Computed values

We ran r²SCAN+rVV10 on the (1 0 2) surface plane of MgAl2SiP4 [I-42m, No. 121] and found that its surface energy is 1.09 J/m².

We ran TASK on CdZnAs2 [Pca21] and found that its computed excess of the least direct gap over the band gap in TASK is 0.15 eV.

We ran r²SCAN+U on FeRhO3 [C2/m, No. 12] and found that its bulk modulus is 167 GPa.

When Ti5Ge3 [P63/mcm, No. 193] (spin-orbit: if heavy) is calculated with DFT (r2SCAN), the phonon-limited resistivity at 300 K along the best direction in r2SCAN, with any correction for spin-orbit coupling is 36.66 μΩ cm, the ratio of the highest to the lowest resistivity by direction in r2SCAN, with any correction for spin-orbit coupling is 2.09, the phonon-limited resistivity at 77 K by Ziman's formula in r2SCAN, with any correction for spin-orbit coupling is 6.81 μΩ cm, the rise of the phonon-limited resistivity with temperature at 300 K in r2SCAN, with any correction for spin-orbit coupling is 0.381 % per K, the Drude lifetime of the electrons at 300 K in r2SCAN, with any correction for spin-orbit coupling is 15.4 fs and the plasma energy in r2SCAN, with any correction for spin-orbit coupling is 2.38 eV.

When TmAgSe2 [P-3m1, No. 164] is calculated with DFT (r2SCAN), the formation energy is -1.41 eV per atom.

We ran r²SCAN+rVV10 on Mg3W3Si4O10S6F2 [P1, No. 1] and found that its net magnetic moment is 0.00 μB per atom.

When the (3 1 1) surface plane of LiAuZn2 [Fm-3m, No. 225] is calculated with DFT (r2SCAN), the work function is 3.91 eV.

When PdPt2S3 [Pmmm, No. 47] is calculated with DFT (r2SCAN), the formation energy is -0.52 eV per atom.

When sulvanite-type Cu3VTe4 [P-43m, No. 215] (temperature: 300) is calculated with derived from AMSET without the carriers' screening of phonons (r²SCAN's bands fitted to HSE06's, with spin-orbit coupling), and from the phonons' Boltzmann equation (r²SCAN+rVV10), the peak figure of merit with electrons at 600 K for the lattice scaled from 300 K is 0.72.

We ran phonons alone in r²SCAN, at 300 K on ZrRhSn [F-43m] and found that its mean free path of electrons at 300 K in r2SCAN is 1.2 nm.

When MAX-phase Ti2AlN is calculated with DFT (r2SCAN), the volume is 13.1 Å³ per atom.

We ran DFT (r2SCAN) on the (0001) surface plane of YBe3O3F3 [R3, No. 146] and found that its surface energy is 0.66 J/m².

We ran r²SCAN0, of the electrons alone, at long wavelengths on La3Re5O22 [R-3, No. 148] and found that its refractive index is 1.790 and its birefringence is 0.081.

When Si2(CN2)N2 [Cc, No. 9] is calculated with BSE on r²SCAN, the linear dichroism of the C K edge is 21.50 Mb and the depth of the C K edge's first peak under the conduction band by the Bethe-Salpeter equation is 4.7 eV.

When RaBeSiS4 [I222, No. 23] is calculated with hybrid DFT (HSE06), the computed band gap is 4.41 eV.

Experiment gives GeO2 (P42/mnm) a thermal conductivity of 52.9 W/(m K) (film, 1100 nm, along c, 300 K, time-domain thermoreflectance). When rutile GeO2 (temperature: 300) is calculated with DFT (r2SCAN), the lattice thermal conductivity in its best direction at 300 K by the Boltzmann equation in r2SCAN is 62.25 W/(m K), the mean lattice thermal conductivity with one isotope of each element at 300 K by the Boltzmann equation in r2SCAN is 49.35 W/(m K), the share of the heat-carrying phonons' scattering that is by four-phonon collisions at 300 K by the Boltzmann equation in r2SCAN is 2.5 %, the free path beyond which half of the heat is carried at 300 K by the Boltzmann equation in r2SCAN is 61.9 nm, the lattice thermal conductivity along a at 300 K by the Boltzmann equation in r2SCAN is 39.02 W/(m K) and the lattice thermal conductivity along b at 300 K by the Boltzmann equation in r2SCAN is 39.02 W/(m K).